First-principles data

We ran DFT-PBEsol on Ni(Ga) in TlSe-type In₀.₅Ga₀.₅Te (substitution level 1/8) (remark: doubtful: the moment doesn't fit the electron count, so bands are partly filled on this k-mesh) and found that its net magnetic moment of the simulation cell (spin only) is 1.828 Bohr magnetons and its max. atomic spin moment ms is 0.799 Bohr magnetons.
We ran DFT-HSE06 on tetragonal CaPtCuGa₂ (I4̄m2) (remark: doubtful: it includes the strain energy of another functional's geometry) and found that its formation enthalpy is -0.60 eV/atom.
When neutral Nᵢ in tetragonal Zr₄N₃ (I4/mmm) (supercell size: 35 atoms) is calculated with DFT (LDA), the average DOS within approximately ±0.4 eV of the Fermi level is 0.417 states/eV per atom.
We ran DFT-r2SCAN on Co4PtNi15 (P4/mmm) and found that its average DOS within approximately ±0.4 eV of the Fermi level is 1.083 states/eV per atom, its electron spin polarization in an energy window around EF is -72.71 %, its shear modulus (VRH average) is 101.8 GPa, its aggregate Young's modulus Y (VRH) is 264.1 GPa, its single-crystal elastic constant C11 is 306.2 GPa and its single-crystal elastic constant C12 is 154.2 GPa.
We ran DFT-HSE06 on the (010) surface of InGaAs2 (Pmc21) (14.4 Å film) and found that its γ_surf is 0.53 J/m2.
We ran DFT-HSE06 on monoclinic Ba₃SrSn₂O₈ (Cm) and found that its theoretical bandgap energy is 4.42 eV.
When a tetragonal CoPtCu₂(1 1 0) slab (P4mm) (film 3.8 angstroms in thickness) is calculated with PBEsol+SOC, the γ_surf is 2.17 J/m2.
When tetragonal Sr₂YTaO₆ (I4/m) is calculated with DFT-HSE06, the formation enthalpy is -3.32 eV/atom.
When a monoclinic Y₂Al₃Si₂(1 0 0) slab (C2/m) (film 5.0 angstroms in thickness) is calculated with PET-MAD-S 1.6 (machine-learned potential), the γ_surf is 1.22 J/m2.
When orthorhombic GdPd₂Si₂ (Fmmm) is calculated with HISS, the average DOS within approximately ±0.4 eV of the Fermi level is 0.350 states/eV per atom, the electron spin polarization in an energy window around EF is -5.72 % and the max. atomic spin moment ms is 7.110 Bohr magnetons.
We ran SevenNet-0 (machine-learned potential) on Ga(Si) in tetragonal Ca₂GeSiN₄ (I4̄) (substitution level 1/4) and found that its substitution energy is 2.68 eV.
We ran PBEsol+D3 on La(Ba) in trigonal Ba₂CaS₃ (P3̄m1) (x_La = 25%) (remark: doubtful) and found that its net magnetic moment of the simulation cell (spin only) is 0.222 Bohr magnetons and its max. atomic spin moment ms is 0.101 Bohr magnetons.
When tetragonal CaAg₄Zn₂ (I4/mmm) is calculated with HISS, the theoretical bandgap energy is 0.00 eV.
When Pd(Pt) in tetragonal BaPtSnGe₂ (I4mm) (substitution level 1/5) is calculated with vdW-DF3-opt2 (remark: doubtful: it includes the strain energy of another functional's geometry), the substitution energy is 0.26 eV.
When neutral V(Cu) (site 6 of 8) in trigonal RuCu₈Al₃ (P3m1) (pure-element reservoirs, 36-atom supercell) is calculated with DFT-PBEsol, the energy of formation is 0.42 eV.
We ran DFT-r2SCAN on neutral V(Cu) in PMCA Cu₂ZnSnS₄ (supercell size: 32 atoms) and found that its average nearest-neighbor outward relaxation at the defect site is -0.039 angstrom and its largest displacement of a host atom is 0.052 angstrom.
When cubic Sc₄Hf₄Co₃IrCu₄ (P4̄3m) is calculated with PET-OMat-S (machine-learned potential), the transverse wave speed cT in a polycrystalline solid is 2.173 km s⁻¹ and the Debye temperature ΘD from the average sound velocity is 285.7 K.
We ran r2SCAN+SOC on neutral V(N) in trigonal TaMo₂N₃ (P3̄1m) (pure-element reservoirs, 36-atom supercell) and found that its energy of formation is 2.25 eV.
When a tetragonal V₇Sn(1 0 0) slab (I4/mmm) (film 6.4 angstroms in thickness) is calculated with DFT-HSE06 (remark: doubtful: it includes the strain energy of another functional's geometry), the γ_surf is 2.58 J/m2.
When a tetragonal Nb₅Pd₄As₄(1 1 0) slab (I4/m) (film 7.4 angstroms in thickness) is calculated with vdW-DF2 (remark: doubtful: it includes the strain energy of another functional's geometry), the γ_surf is 0.98 J/m2.
When Bi substituting for Cd in Ag2CdSiS4 (Pmn21) (1 in 4) is calculated with HISS, the theoretical largest gap near EF is 1.548 eV, the theoretical electronic gap between occupied and empty levels is 1.548 eV, the net magnetic moment of the simulation cell (spin only) is 1 Bohr magnetons and the max. atomic spin moment ms is 0.348 Bohr magnetons. Measurements on undoped Ag2CdSiS4 (Pmn21) find a band gap of 2.56 eV (powder, diffuse reflectance).
We ran vdW-DF-C09 on I(Te) (6-fold site) in a sheet of Bi₃Te₄ (x_I = 6.25%) and found that its average DOS within approximately ±0.4 eV of the Fermi level is 0.494 states/eV per atom.
When a (10-11) film of SiO2 (about 14 Å thick) is calculated with N12, the EA is 4.46 eV.
When Te substituting for I in Cs2LiCrI6 (P-3m1) (1 in 18) is calculated with DFT-r2SCAN, the theoretical largest gap near EF is 0.803 eV and the theoretical electronic gap between occupied and empty levels is 0.801 eV.
When hexagonal BaCuAs (P6₃/mmc) is calculated with DFT-r2SCAN, the cell length a is 4.337 angstrom and the unit-cell parameter c is 9.248 angstrom. Experimentally, BaCuAs (P63/mmc) has a = 4.372 Å (X-ray diffraction).
When a trigonal Zn₃S₂Se(112̄0) slab (P3m1) (film 7.7 angstroms in thickness) is calculated with DFT-r2SCAN, the average nearest-neighbour interatomic distance is 2.297 angstrom, the slab thickness between the outermost nuclei is 6.435 angstrom and the shortest interatomic contact is 2.256 angstrom.
When a tetragonal MgHfZrZn(1 1 0) slab (P4mm) (film 6.5 angstroms in thickness) is calculated with DFT-r2SCAN, the γ_surf is 1.57 J/m2.
We ran MS2 on P substituting for Se in Al2TeSe4 (I4/m) (1 in 16) and found that its net magnetic moment of the simulation cell (spin only) is 0.976 Bohr magnetons and its max. atomic spin moment ms is 0.235 Bohr magnetons.
When a hexagonal Mn₃Sn(101̄0) slab (P6₃/mmc) (film 4.6 angstroms in thickness) is calculated with PBEsol+SOC (remark: doubtful), the E_vac − EF is 4.45 eV.
When V substituting for Zr in MgZrF6 (Fm-3m) (1 in 4) is calculated with DFT-HSE06, the theoretical electronic gap between occupied and empty levels is 3.475 eV, the net magnetic moment of the simulation cell (spin only) is 1 Bohr magnetons and the max. atomic spin moment ms is 0.964 Bohr magnetons.
When Sn(Ru) (site 2 of 2) in 9R-BaRuO₃ (substitution level 1/6) is calculated with DFT-r2SCAN, the substitution energy is -1.04 eV.
We ran DFT-PBEsol on Pb(V) (site 2 of 2) in rhombohedral Ta₂Nb₂V₃C₇ (R3̄m) (x_Pb = 11.1%) and found that its average DOS within approximately ±0.4 eV of the Fermi level is 0.436 states/eV per atom.